Computed values

formula & space group & case & functional & volume [Å^3/atom] & expt. \\
\hline
PbZnS$_2$ & R3m, no. 160 & - & optB88-vdW & 27.2 & - \\
PbH$_2$ & Fm-3m, no. 225 & - & PET-OMAD-S (machine-learned potential) & 13.9 & - \\
TlAlH$_4$ & I4/mcm, no. 140 & - & PBEsol & 11.5 & - \\
quartz-type GeO$_2$ & - & (0001)-plane biaxial strain: -1.2% & LDA & 12.7 & unstrained GeO2 (P3221): volume = 13.53 Å³/atom (diffraction) \\